- MnTe2 in P-3m1: DFT (LDA) density of states N(E) averaged over approximately EF ± 0.2 eV 0.784 states/eV per atom, average Fermi velocity 3.211 10⁵ m/s, spin polarization ratio near the Fermi energy -50.54 %, maximum local spin moment 2.237 μ_B, VRH shear modulus G 19.41 GPa, VRH Young's modulus 50.81 GPa; vs measured: MnTe2 (pyrite, Pa-3): ordered moment = 5 μB (for Mn)
- Mo2GaC in P63/mmc, on the lattice of Hf2GaC: r²SCAN+SOC density of states N(E) averaged over approximately EF ± 0.2 eV 0.774 states/eV per atom
- ScNi5 in No. 216, -0.8% biaxial strain in the (111) plane: DFT (LDA) density of states N(E) averaged over approximately EF ± 0.2 eV 1.326 states/eV per atom, total energy per atom referenced to zero strain 1.730 meV/atom, mean in-plane stress (negative in compression) -3.041 GPa
- YPd3Ga4 in No. 123: DFT-HSE06 density of states N(E) averaged over approximately EF ± 0.2 eV 0.414 states/eV per atom
- ordered MgNi2As0.5P1.5 in No. 38: r²SCAN+rVV10+SOC density of states N(E) averaged over approximately EF ± 0.2 eV 0.420 states/eV per atom
- hcp Zn in No. 194, started as Cmcm: DFT-PBEsol density of states N(E) averaged over approximately EF ± 0.2 eV 0.180 states/eV per atom, average Fermi velocity 14.67 10⁵ m/s, direction-averaged ωp 9.251 eV, free-carrier plasma energy in the ab plane 8.541 eV, unscreened plasma frequency along c 10.53 eV, ⟨ρλ⟩ (orientational average) 9.084 10⁻¹⁶ Ω m²; vs measured: plasma energy = 10 eV, plasma energy = 10.01 eV
- Sc6Sn2N in No. 225: DFT (LDA) density of states N(E) averaged over approximately EF ± 0.2 eV 1.012 states/eV per atom
- Cd3Pt4Ga in No. 139: DFT-r2SCAN density of states N(E) averaged over approximately EF ± 0.2 eV 0.242 states/eV per atom
- Au4Si in No. 229: AM05 density of states N(E) averaged over approximately EF ± 0.2 eV 0.274 states/eV per atom
- AlSc3Ru2 in No. 123, on the lattice of MgSc3Ru2: DFT-PBEsol density of states N(E) averaged over approximately EF ± 0.2 eV 0.528 states/eV per atom, direction-averaged ωp 5.083 eV, free-carrier plasma energy in the ab plane 5.186 eV, unscreened plasma frequency along c 4.871 eV, ⟨ρλ⟩ (orientational average) 11.53 10⁻¹⁶ Ω m², (ρλ)_ab 11.04 10⁻¹⁶ Ω m²
- ordered Hf0.5Zr0.5Se1.5Te0.5 in No. 156, -0.75% uniaxial strain along [1-100]: r²SCAN+D3(BJ) density of states N(E) averaged over approximately EF ± 0.2 eV 0.154 states/eV per atom, total energy per atom referenced to zero strain 0.493 meV/atom, uniaxial stress (tension positive) -0.767 GPa
- Au3AgZn4 in R-3m, at 20 GPa: PBEsol+D3(BJ) density of states N(E) averaged over approximately EF ± 0.2 eV 0.224 states/eV per atom
- MgCrBr6 in R-3: DFT (LDA) density of states N(E) averaged over approximately EF ± 0.2 eV 0.505 states/eV per atom, spin polarization ratio near the Fermi energy 92.14 %, maximum local spin moment 2.328 μ_B
- Y2In2S in No. 166: HISS density of states N(E) averaged over approximately EF ± 0.2 eV 0.474 states/eV per atom
- CaF2-type CoSi2, -1% uniaxial strain along [111]: DFT-r2SCAN density of states N(E) averaged over approximately EF ± 0.2 eV 0.322 states/eV per atom, average Fermi velocity 7.853 10⁵ m/s, direction-averaged ωp 6.549 eV, free-carrier plasma energy in the ab plane 6.527 eV, unscreened plasma frequency along c 6.593 eV, ⟨ρλ⟩ (orientational average) 9.376 10⁻¹⁶ Ω m²; vs measured: unstrained CoSi2 (Fm-3m): plasma energy = 5.8 eV (optical)
- Co2AlGe2 in No. 164, -2% biaxial strain in the (0001) plane: HSEsol+SOC density of states N(E) averaged over approximately EF ± 0.2 eV 0.225 states/eV per atom, total energy per atom referenced to zero strain 9.527 meV/atom, mean in-plane stress (negative in compression) -6.183 GPa
- PtAg2In in I-4m2: HSEsol+SOC density of states N(E) averaged over approximately EF ± 0.2 eV 0.291 states/eV per atom, average Fermi velocity 11.77 10⁵ m/s
- MgRh2CuB in No. 123, on the lattice of MgRh2PtB: DFT-r2SCAN density of states N(E) averaged over approximately EF ± 0.2 eV 0.173 states/eV per atom, direction-averaged ωp 2.314 eV, free-carrier plasma energy in the ab plane 2.370 eV, unscreened plasma frequency along c 2.199 eV, ⟨ρλ⟩ (orientational average) 46.14 10⁻¹⁶ Ω m², (ρλ)_ab 48.40 10⁻¹⁶ Ω m²
- rock-salt GaTe in Fm-3m: rMS-RPBEl density of states N(E) averaged over approximately EF ± 0.2 eV 0.392 states/eV per atom, average Fermi velocity 11.71 10⁵ m/s
- PtLi2Cu4 in No. 139: vdW-DF-cx density of states N(E) averaged over approximately EF ± 0.2 eV 0.260 states/eV per atom
- Nb3W5 in No. 25: DFT-r2SCAN density of states N(E) averaged over approximately EF ± 0.2 eV 0.764 states/eV per atom
- TaMo4 in I4/m, +1.2% biaxial strain in the (001) plane: DFT-r2SCAN density of states N(E) averaged over approximately EF ± 0.2 eV 0.456 states/eV per atom, total energy per atom referenced to zero strain 7.404 meV/atom, mean in-plane stress (negative in compression) 5.938 GPa
- rhombohedral LaFeO3: r²SCAN-L density of states N(E) averaged over approximately EF ± 0.2 eV 0.478 states/eV per atom, spin polarization ratio near the Fermi energy -48.79 %, maximum local spin moment 3.443 μ_B; vs measured: LaFeO3 (Pnma): ordered moment = 4 μB (for Fe, 290 K, neutron powder diffraction)
- Y2Al in No. 140, on the lattice of Y2Ga: TM density of states N(E) averaged over approximately EF ± 0.2 eV 1.407 states/eV per atom
- Ru2PtCu2Al3 in No. 35: DFT-HSE06 density of states N(E) averaged over approximately EF ± 0.2 eV 0.410 states/eV per atom
- PdIn2 in No. 225: DFT-PBEsol density of states N(E) averaged over approximately EF ± 0.2 eV 0.374 states/eV per atom, average Fermi velocity 11.70 10⁵ m/s, VRH shear modulus G 27.42 GPa, VRH Young's modulus 74.75 GPa, C11 125.0 GPa, C12 74.21 GPa
- Mo3Co3Al2 in R32: rev-vdW-DF2 density of states N(E) averaged over approximately EF ± 0.2 eV 0.895 states/eV per atom
- zinc-blende Sn0.5Ge0.5: DFT-r2SCAN density of states N(E) averaged over approximately EF ± 0.2 eV 0.015 states/eV per atom
- ordered VS1.5Se0.5 in No. 6: r²SCAN+D3(BJ) density of states N(E) averaged over approximately EF ± 0.2 eV 0.195 states/eV per atom, spin polarization ratio near the Fermi energy -68.36 %, maximum local spin moment 0.999 μ_B
- CV2 in No. 164, +3% uniaxial strain along [0001]: DFT-PBEsol density of states N(E) averaged over approximately EF ± 0.2 eV 0.500 states/eV per atom, total energy per atom referenced to zero strain 12.05 meV/atom, uniaxial stress (tension positive) 12.10 GPa
- Sr2PtCu in No. 160: DFT-r2SCAN density of states N(E) averaged over approximately EF ± 0.2 eV 0.691 states/eV per atom, average Fermi velocity 4.445 10⁵ m/s, VRH shear modulus G 11.16 GPa, VRH Young's modulus 29.47 GPa, C11 71.83 GPa, C12 33.39 GPa
- LaCu2B2C in No. 139, on the lattice of LaIr2B2C: MS-PBEl density of states N(E) averaged over approximately EF ± 0.2 eV 0.447 states/eV per atom